Calculated properties

crystal  symmetry  case  method  remark  result  experimental value
V5Se2S2  C2/m  -  TASK  -  DOS near E_F (about ±0.2 eV) 0.620 states/eV per atom  -
orthorhombic Rb2WClI2Br3  Fmm2  -  vdW-DF3-opt1  -  DOS near E_F (about ±0.2 eV) 1.200 states/eV per atom  -
SrMgAg4Sn2  R-3m  -  DFT-PBEsol  -  DOS near E_F (about ±0.2 eV) 0.293 states/eV per atom  -
Ba3BiAs4  Immm  +2.25% uniaxial strain along [001], other dimensions held  HISS  doubtful  DOS near E_F (about ±0.2 eV) 0.191 states/eV per atom  -
tetragonal RuCuAl4  P4/mmm  +1.5% biaxial strain in the (001) plane  DFT (LDA)  -  DOS near E_F (about ±0.2 eV) 0.438 states/eV per atom; direction-averaged in-plane stress σ_ip (positive for tension) 2.481 GPa  -
tetragonal NiO  I4/m  -  DFT (r2SCAN)  -  DOS near E_F (about ±0.2 eV) 0.502 states/eV per atom  -
rhombohedral Cd4GeTe5  R-3m  on the lattice of Cd4SnTe5  DFT (LDA)  -  DOS near E_F (about ±0.2 eV) 0.346 states/eV per atom  -
LaNi2Ge  Cmcm  -0.8% biaxial strain in the (001) plane  DFT-PBEsol  -  DOS near E_F (about ±0.2 eV) 0.770 states/eV per atom; strain-induced change in total energy 0.933 meV per atom; direction-averaged in-plane stress σ_ip (positive for tension) -1.100 GPa  -
hexagonal Fe3InSn2  P6/mmm  -  AM05+SOC  not the ground state  DOS near E_F (about ±0.2 eV) 0.637 states/eV per atom; maximum spin magnetic moment on a single atom 1.835 Bohr magnetons; largest absolute orbital contribution to an atom's magnetic moment 0.071 Bohr magnetons  -
HfPt2Se5Te  P3m1  -1.5% biaxial strain in the (0001) plane  DFT (r2SCAN)  doubtful: the average over energy may be far from the value at the Fermi level itself, and can even change the other way  DOS near E_F (about ±0.2 eV) 0.103 states/eV per atom  -
rhombohedral HfV2C2  R-3m  -  DFT-PBEsol  -  DOS near E_F (about ±0.2 eV) 0.436 states/eV per atom  -
Zr5Ru4In  P4/mmm  -2.4% uniaxial strain along [100]  mBEEF  doubtful  DOS near E_F (about ±0.2 eV) 0.434 states/eV per atom; strain-induced change in total energy 8.947 meV per atom  -
Zr3Cu4SiGe  P-6  -  SCAN  -  DOS near E_F (about ±0.2 eV) 0.346 states/eV per atom  -
Ir7Co  Fm-3m  -  BLYP  -  DOS near E_F (about ±0.2 eV) 1.217 states/eV per atom; spin polarisation near the Fermi level 18.20 %; maximum spin magnetic moment on a single atom 0.801 Bohr magnetons  -
tetragonal BaZnBiSb  I4/mmm  -  DFT (LDA)  -  DOS near E_F (about ±0.2 eV) 0.207 states/eV per atom  -
tetragonal BaCuTe2  P4/nmm  +0.5% biaxial strain in the (001) plane  DFT-PBEsol  -  DOS near E_F (about ±0.2 eV) 0.231 states/eV per atom; strain-induced change in total energy 0.490 meV per atom; direction-averaged in-plane stress σ_ip (positive for tension) 0.468 GPa  -
cubic TiIrCu4  F-43m  -  rSCAN  -  DOS near E_F (about ±0.2 eV) 0.768 states/eV per atom  -
hexagonal LuAu2  P6/mmm  +2.4% uniaxial strain along [0001]  r2SCAN+D4  -  DOS near E_F (about ±0.2 eV) 0.551 states/eV per atom; average Fermi velocity 6.293 10⁵ m/s; σ_uniaxial (tensile > 0) 2.523 GPa  -
tetragonal LaPdAuSn2  P4/nmm  +1.5% uniaxial strain along [110]  DFT (r2SCAN)  -  DOS near E_F (about ±0.2 eV) 0.395 states/eV per atom; strain-induced change in total energy 1.046 meV per atom; σ_uniaxial (tensile > 0) 0.940 GPa  -
Fe3CoMn2  C2/m  +1.6% biaxial strain in the (001) plane  hybrid DFT (HSE06)  -  DOS near E_F (about ±0.2 eV) 0.385 states/eV per atom; spin polarisation near the Fermi level -46.78 %; maximum spin magnetic moment on a single atom 3.582 Bohr magnetons  -
fcc Ni  -  -  r2SCAN+rVV10  -  DOS near E_F (about ±0.2 eV) 1.304 states/eV per atom; average Fermi velocity 3.384 10⁵ m/s; spin polarisation near the Fermi level -78.06 %; G_Hill 109.0 GPa; polycrystalline Young's modulus (Hill) 281.3 GPa; C11 315.2 GPa  shear modulus 79 GPa (fcc, commercial purity), Young's modulus 210 GPa (298 K), C11 246.5 GPa (single crystal, 293 K, adiabatic)
cubic Cr2CoGe  F-43m  -  DFT-PBEsol  doubtful  DOS near E_F (about ±0.2 eV) 0.980 states/eV per atom; average Fermi velocity 1.563 10⁵ m/s; spin polarisation near the Fermi level 86.19 %; maximum spin magnetic moment on a single atom 1.570 Bohr magnetons  -
trigonal TiRuPt2Si5  P3m1  +0.75% uniaxial strain along [0001]  DFT-PBEsol  -  DOS near E_F (about ±0.2 eV) 0.359 states/eV per atom; strain-induced change in total energy 0.400 meV per atom; σ_uniaxial (tensile > 0) 1.238 GPa  -
tetragonal CaScSb2  I4/mmm  +1.2% biaxial strain in the (001) plane  rev-vdW-DF2  -  DOS near E_F (about ±0.2 eV) 0.737 states/eV per atom  -
orthorhombic CaCu2O3  Cmmm  -  WC  -  DOS near E_F (about ±0.2 eV) 0.329 states/eV per atom  -
monoclinic MoAs2  C2/m  +2% biaxial strain in the (010) plane, other dimensions held  hybrid DFT (HSE06)  -  DOS near E_F (about ±0.2 eV) 0.199 states/eV per atom  -
tetragonal Pt2RhAl3  P4/mmm  -  AM05  -  DOS near E_F (about ±0.2 eV) 0.378 states/eV per atom  -
orthorhombic WV2C  Cmcm  +3% uniaxial strain along [100]  r2SCAN+rVV10  -  DOS near E_F (about ±0.2 eV) 0.451 states/eV per atom  -
Li2PbSi  F-43m  -  rSCAN  -  DOS near E_F (about ±0.2 eV) 0.317 states/eV per atom; average Fermi velocity 6.221 10⁵ m/s  -
Co2B  I4/mcm  -  DFT-PBEsol  -  DOS near E_F (about ±0.2 eV) 1.065 states/eV per atom; spin polarisation near the Fermi level -49.65 %; maximum spin magnetic moment on a single atom 0.916 Bohr magnetons  ordered moment 0.8 μB (tetragonal CuAl2-type, for Co)
rhombohedral CaAu4Bi2  R-3m  -  r2SCAN+rVV10  -  DOS near E_F (about ±0.2 eV) 0.340 states/eV per atom  -
tetragonal Ti2Ir2Co2ZnGa  P-4m2  -  r2SCAN+rVV10  -  DOS near E_F (about ±0.2 eV) 0.332 states/eV per atom; spin polarisation near the Fermi level 64.52 %; maximum spin magnetic moment on a single atom 1.100 Bohr magnetons  -